Computed values

1. full-Heusler TiNi$_{2}$Sn, at a pressure of 4 GPa: DFT (PBEsol) density of states within about 0.2 eV of the Fermi energy 0.635 states/eV per atom, avg. Fermi velocity v$_{F}$ 3.154 10⁵ m/s, polycrystalline shear modulus in the Voigt-Reuss-Hill approximation 46.60 GPa, Young's modulus (Voigt–Reuss–Hill average) 129.4 GPa, second-order elastic constant C$_{11}$ 215.8 GPa, second-order elastic constant C$_{12}$ 180.9 GPa
2. ordered Ge$_{0.25}$Si$_{0.75}$ in P3m1, (0001) biaxial strain, ε = +1.6%: AM05 cell volume per atom 21.3 Å³/atom
3. ordered Zr$_{0.25}$Ti$_{0.75}$N in Cmmm: GFN1-xTB (tight binding) cell volume per atom 9.3 Å³/atom
4. LaI$_{3}$ in Fm-3m: DFT (r2SCAN) calculated density 6.176 g cm⁻³, nearest-neighbor distance averaged over all atoms 3.567 angstrom, lattice parameter a 8.237 angstrom, average distance from the I site to its 8 nearest neighbors 3.567 angstrom [experiment: LaI3 (Cmcm): density 5.63 g/cm³]
5. NaCl-type RbH: DFT (PBEsol) calculated bandgap 2.70 eV [experiment: optical gap 4.91 eV (at an unstated temperature, by optical transmission)]
6. Pt in Fm-3m: DFT (r2SCAN) cell volume per atom 15.3 Å³/atom [experiment: volume 15.09 Å³/atom (diffraction)]
7. CaSi$_{2}$ in I4/mmm: DFT (PBEsol) cell volume per atom 22.3 Å³/atom [experiment: CaSi2 (P-3m1): volume 22.25 Å³/atom (diffraction)]
8. β-Zr: DFT (PBEsol) calculated density 6.942 g cm⁻³, nearest-neighbor distance averaged over all atoms 3.049 angstrom, lattice parameter a 3.521 angstrom, min. NN distance for Zr 3.049 angstrom [experiment: density 6.4 g/cm³ (β (bcc)), a = 3.609 Å (β, cI2)]